Calculated properties

r2SCANh gives vysotskite (PdS) (space group P42/m) an atomic volume of 17 Å^3/atom. Experiment gives it a volume of 17.07 Å³/atom (diffraction).
HSE06+D3 predicts that chalcopyrite CdSnAs2 (space group I-42d, tetragonal) has a C33 of 83.5 GPa, a C44 of 37.7 GPa and a C66 of 36.6 GPa.
revPBE predicts that Co2SiO4 (space group Pnma) has a formation enthalpy of -1.4 eV atom⁻¹. In experiments on it, the formation enthalpy is -1399 kJ/mol (298 K).
HSEsol gives LaPt (space group Cmcm, orthorhombic) an atomic volume of 25 Å^3/atom.
r2SCAN+D3 gives K4Ge(P2S6)2 (space group C2/c) a formation enthalpy of -0.8 eV atom⁻¹.
AFQMC predicts that antifluorite Mg2Ge (space group Fm-3m, cubic) (on the r2SCAN structure) has an atomization energy per atom of 2.74 eV atom⁻¹.
PBE0 predicts that carobbiite (KF) has an a-axis lattice constant of 5.365 Å. Experiment gives it a = 5.35 Å (single crystal).
PBEsol, at 300 K with vibrations, on the crystal relaxed again in that gives CsCl-type CsBr (space group Pm-3m, cubic) an atomic volume of 40 Å^3/atom.
vdW-DF2 predicts that La2Zr2O7 (space group Fd-3m, cubic) has an effective isotropic shear modulus μ of 79.8 GPa, a Young's modulus (isotropic average) of 203 GPa, an isotropic Poisson's ratio of 0.271, a C11 of 250 GPa, a C12 of 96.3 GPa and a C13 of 96.3 GPa. In the lab, La2Zr2O7 (Fd-3m) shows a shear modulus of 94.2 GPa (pyrochlore, ceramic, 298 K, fully dense value, ultrasonic pulse-echo), a Young's modulus of 236.2 GPa (polycrystal, 95.5% dense, pulse-echo) and a Poisson's ratio of 0.28.
HSE06+D3 predicts that NaAl11O17 (space group P6_3/mmc, hexagonal) has a computed band gap of 6.6 eV. In the lab, it shows a band gap of 6.0 eV (β-alumina).
LAK predicts that LiV3O8 (space group P21/m) has a formation enthalpy of -2.5 eV atom⁻¹.
optB86b-vdW gives LuMnO3 (space group P6_3cm, hexagonal) a formation enthalpy of -2.8 eV atom⁻¹.